BaLaCu2As2 [P-3m1] | DFT (PBEsol) | single-crystal elastic constant C33: 114.0 GPa | single-crystal elastic constant C44: 40.94 GPa | direction-averaged Drude plasma frequency: 2.566 eV | Drude ħω_p (ab-plane component): 3.068 eV | orientationally averaged ρλ figure of merit: 22.74 10⁻¹⁶ Ω m² | basal-plane ρλ: 16.22 10⁻¹⁶ Ω m²
LuCuGe [P63mc] | DFT (PBEsol) | single-crystal elastic constant C33: 147.6 GPa | single-crystal elastic constant C44: 84.99 GPa | direction-averaged Drude plasma frequency: 2.398 eV | Drude ħω_p (ab-plane component): 2.727 eV | c-axis Drude plasma frequency: 1.543 eV | orientationally averaged ρλ figure of merit: 49.37 10⁻¹⁶ Ω m²
HfTi2AlB [P4/mmm] | BEEF-vdW | single-crystal elastic constant C33: 327.8 GPa | single-crystal elastic constant C44: 73.22 GPa | Poisson's ratio (Hill): 0.202 | isotropic aggregate V_P: 6.450 km/s | transverse acoustic velocity v_T in polycrystalline form: 3.941 km/s | θ_D from the mean sound velocity: 507.4 K
MgAgBi [P63mc] | hybrid DFT (HSE06) | single-crystal elastic constant C33: 82.58 GPa | single-crystal elastic constant C44: 9.10 GPa | Poisson's ratio (Hill): 0.415 | isotropic aggregate V_P: 2.949 km/s | transverse acoustic velocity v_T in polycrystalline form: 1.126 km/s | θ_D from the mean sound velocity: 130.8 K
HfTaAu [P4/nmm] | DFT (PBEsol) | single-crystal elastic constant C33: 261.5 GPa | single-crystal elastic constant C44: 82.39 GPa | direction-averaged Drude plasma frequency: 4.520 eV | Drude ħω_p (ab-plane component): 4.984 eV | c-axis Drude plasma frequency: 3.408 eV | orientationally averaged ρλ figure of merit: 10.56 10⁻¹⁶ Ω m²
Sc3Rh2Zn [P4/mmm] | DFT (r2SCAN) | single-crystal elastic constant C33: 159.5 GPa | single-crystal elastic constant C44: 58.18 GPa | Poisson's ratio (Hill): 0.300 | isotropic aggregate V_P: 5.366 km/s | transverse acoustic velocity v_T in polycrystalline form: 2.869 km/s | θ_D from the mean sound velocity: 369.6 K
La4Cu2O [I4/mmm] | DFT (PBEsol) | single-crystal elastic constant C33: 102.5 GPa | single-crystal elastic constant C44: 15.20 GPa | Poisson's ratio (Hill): 0.349 | isotropic aggregate V_P: 3.781 km/s | transverse acoustic velocity v_T in polycrystalline form: 1.822 km/s | θ_D from the mean sound velocity: 209.9 K
YRh3P [I4mm] | DFT (PBEsol) | single-crystal elastic constant C33: 272.0 GPa | single-crystal elastic constant C44: 55.76 GPa | direction-averaged Drude plasma frequency: 3.478 eV | Drude ħω_p (ab-plane component): 3.463 eV | c-axis Drude plasma frequency: 3.508 eV | orientationally averaged ρλ figure of merit: 17.53 10⁻¹⁶ Ω m²
Pt2AuAl [P4/mmm] | DFT (PBEsol) | single-crystal elastic constant C33: 318.2 GPa | single-crystal elastic constant C44: 105.3 GPa | Poisson's ratio (Hill): 0.324 | isotropic aggregate V_P: 4.505 km/s | transverse acoustic velocity v_T in polycrystalline form: 2.298 km/s | θ_D from the mean sound velocity: 310.3 K
SrLaRh2N2 [P-4m2] | DFT (PBEsol) | single-crystal elastic constant C33: 137.1 GPa | single-crystal elastic constant C44: 34.33 GPa | Poisson's ratio (Hill): 0.319 | isotropic aggregate V_P: 5.109 km/s | transverse acoustic velocity v_T in polycrystalline form: 2.635 km/s | θ_D from the mean sound velocity: 336.5 K
Ge2O3 [R-3] | rVV10 | single-crystal elastic constant C33: 31.05 GPa | single-crystal elastic constant C44: 7.82 GPa | maximum phonon frequency at Γ (simulation cell): 645.3 1/cm | Poisson's ratio (Hill): 0.272
C3Si5Ge8 [R3m] | DFT (PBEsol) | single-crystal elastic constant C33: 231.9 GPa | single-crystal elastic constant C44: 58.33 GPa | Poisson's ratio (Hill): 0.238 | empirical Vickers hardness estimate: 9.075 GPa | isotropic aggregate V_P: 6.283 km/s | transverse acoustic velocity v_T in polycrystalline form: 3.683 km/s
Ti2MoB2 [P4/mbm] | DFT (PBEsol) | single-crystal elastic constant C33: 397.5 GPa | single-crystal elastic constant C44: 167.8 GPa | Poisson's ratio (Hill): 0.216 | isotropic aggregate V_P: 8.450 km/s | transverse acoustic velocity v_T in polycrystalline form: 5.083 km/s | θ_D from the mean sound velocity: 747.8 K
gallium nitride (GaN) [P42/mnm] | DFT (r2SCAN) | single-crystal elastic constant C33: 393.7 GPa | single-crystal elastic constant C44: 90.78 GPa | Poisson's ratio (Hill): 0.293 | empirical Vickers hardness estimate: 13.44 GPa | isotropic aggregate V_P: 7.226 km/s | transverse acoustic velocity v_T in polycrystalline form: 3.912 km/s; vs lab value: GaN (P63mc): Poisson's ratio = 0.255 (isotropic average of measured elastic constants), transverse speed of sound = 4.444 km/s (single crystal, average of measured single-crystal elastic constants); GaN (wurtzite, P63mc): microindentation hardness = 10.2 GPa, longitudinal speed of sound = 8 km/s
Ca2RhN2 [I4/mmm] | DFT (PBEsol) | single-crystal elastic constant C33: 244.5 GPa | single-crystal elastic constant C44: 46.80 GPa | direction-averaged Drude plasma frequency: 3.166 eV | Drude ħω_p (ab-plane component): 2.839 eV | c-axis Drude plasma frequency: 3.735 eV | orientationally averaged ρλ figure of merit: 15.16 10⁻¹⁶ Ω m²
ZrMo3Ga2C2 [P3m1] | DFT (PBEsol) | single-crystal elastic constant C33: 285.6 GPa | single-crystal elastic constant C44: 138.8 GPa | Poisson's ratio (Hill): 0.264 | isotropic aggregate V_P: 6.382 km/s | transverse acoustic velocity v_T in polycrystalline form: 3.614 km/s | θ_D from the mean sound velocity: 499.2 K